{"formula": "monoclinic NbSb2Ta", "sg": "Pc, monoclinic", "xc": "GGA-PBEsol", "volume [Å³ per atom]": 20.7}
{"formula": "trigonal AsHgNSn", "sg": "P3m1, trigonal", "xc": "GGA-PBE", "volume [Å³ per atom]": 23.4}
{"formula": "rhombohedral Ag2I3", "sg": "R-3c, rhombohedral", "xc": "r²SCAN", "volume [Å³ per atom]": 32.3}
{"formula": "MgZnSe2", "sg": "R-3m", "case": "at 0.5 GPa", "xc": "SCAN", "volume [Å³ per atom]": 19.4}
{"formula": "cubic Se (elemental selenium)", "sg": "Pm-3m, cubic", "xc": "r²SCAN", "volume [Å³ per atom]": 22.2, "lab value": "Se (P21/c): volume = 28.47 Å³/atom (173 K, diffraction)"}
{"formula": "CdSbSnI", "sg": "Pmmn", "case": "at 1.5 GPa", "xc": "LDA", "volume [Å³ per atom]": 28.0}
{"formula": "monoclinic NiPdSi2", "sg": "P21/m, monoclinic", "case": "(001) plane strained biaxially by -0.5%", "xc": "PET-OMAD-S (machine-learned potential)", "volume [Å³ per atom]": 13.2}
{"formula": "YSc2InN4", "sg": "R3m", "case": "-1.2% biaxial strain in the (0001) plane", "xc": "MACE-MPA-0+D3(BJ) (machine-learned potential)", "volume [Å³ per atom]": 12.2}
{"formula": "Pb2SSe", "sg": "R-3m", "xc": "PET-OMat-S (machine-learned potential)", "volume [Å³ per atom]": 28.5}
{"formula": "Pb2MgMoO6", "sg": "C2/m", "xc": "revPBE+U", "volume [Å³ per atom]": 13.3}
{"formula": "Zr4CN3", "sg": "Cmmm", "xc": "GGA-PBE", "volume [Å³ per atom]": 12.4}
{"formula": "orthorhombic MoNbO8V2", "sg": "Pmmm, orthorhombic", "xc": "GGA-PBE", "volume [Å³ per atom]": 11.0}
{"formula": "TaVN2", "sg": "Imm2", "case": "-4.5% uniaxial strain along [010]", "xc": "PET-OMAD-S (machine-learned potential)", "volume [Å³ per atom]": 9.4}
{"formula": "trigonal Ga7InSSe7", "sg": "P3m1, trigonal", "case": "uniaxial [11-20] strain of +2%", "xc": "SevenNet-0+D3(BJ) (machine-learned potential)", "volume [Å³ per atom]": 25.3}
{"formula": "NbW3S7Se", "sg": "P3m1", "case": "+0.8% uniaxial strain along [11-20]", "xc": "r²SCAN+D3(BJ)", "volume [Å³ per atom]": 18.7}
{"formula": "Cr2O3", "sg": "R-3c", "case": "-1% biaxial strain in the (10-10) plane", "xc": "MACE-MPA-0 (machine-learned potential)", "volume [Å³ per atom]": 10.1, "lab value": "unstrained Cr2O3 (R-3c): volume = 9.62 Å³/atom (diffraction)"}
{"formula": "monoclinic Mo7Nb", "sg": "C2/m, monoclinic", "xc": "LDA", "volume [Å³ per atom]": 15.3}
{"formula": "tetragonal KNbO8Rb2", "sg": "I-42m, tetragonal", "xc": "MACE-MPA-0 (machine-learned potential)", "volume [Å³ per atom]": 17.3}
{"formula": "WTi3O8", "sg": "C2/m", "case": "+1.5% biaxial strain in the (010) plane", "xc": "CHGNet 0.3.0 (machine-learned potential)", "volume [Å³ per atom]": 11.3}
{"formula": "monoclinic GeRb2Se3", "sg": "C2/m, monoclinic", "case": "uniaxial [001] strain of -2.4%", "xc": "GGA-PBEsol", "volume [Å³ per atom]": 33.2, "lab value": "unstrained GeRb2Se3 (C2/m): volume = 33.99 Å³/atom (diffraction)"}
{"formula": "wurtzite ZnO", "sg": "P63mc", "xc": "PET-OMat-S+D3(BJ) (machine-learned potential)", "volume [Å³ per atom]": 12.1, "lab value": "volume = 11.80 Å³/atom (diffraction)"}
{"formula": "Al8P7As", "sg": "R3m", "case": "-0.75% biaxial strain in the (0001) plane", "xc": "PET-OMAD-S (machine-learned potential)", "volume [Å³ per atom]": 20.5}
{"formula": "tetragonal Co2Cu3Ni", "sg": "P4/mmm, tetragonal", "xc": "EAM (force field)", "volume [Å³ per atom]": 11.4}
{"formula": "tetragonal HfO2 (hafnium dioxide)", "sg": "P42/nmc, tetragonal", "xc": "GGA-PBE", "volume [Å³ per atom]": 11.1, "lab value": "HfO2 (P21/c): volume = 11.53 Å³/atom (diffraction)"}
{"formula": "orthorhombic CoNi2Pt", "sg": "Pmmm, orthorhombic", "xc": "EAM (force field)", "volume [Å³ per atom]": 11.6}
{"formula": "rhombohedral AlGa3O6", "sg": "R32, rhombohedral", "xc": "GGA-PBEsol", "volume [Å³ per atom]": 9.4}
{"formula": "orthorhombic CoFe2Ni9", "sg": "Cmmm, orthorhombic", "xc": "GGA-PBEsol", "volume [Å³ per atom]": 10.5}
{"formula": "rhombohedral BiSSbTe2", "sg": "R3m, rhombohedral", "case": "(0001) plane strained biaxially by +1%", "xc": "PBE+D3(BJ)", "volume [Å³ per atom]": 29.7}
{"formula": "monoclinic RhRu", "sg": "P2/m, monoclinic", "xc": "GGA-PBE", "volume [Å³ per atom]": 13.9}
{"formula": "monoclinic Hf2S8TiZr", "sg": "P2/m, monoclinic", "case": "uniaxial [010] strain of +1.5%", "xc": "PET-OMat-S+D3(BJ) (machine-learned potential)", "volume [Å³ per atom]": 21.0}
{"formula": "tetragonal La7Mn2Zn", "sg": "P4/mbm, tetragonal", "xc": "GGA-PBE", "volume [Å³ per atom]": 30.2}
{"formula": "tetragonal BiNbO6Sr2", "sg": "P4/mmm, tetragonal", "xc": "MACE-MPA-0 (machine-learned potential)", "volume [Å³ per atom]": 15.9}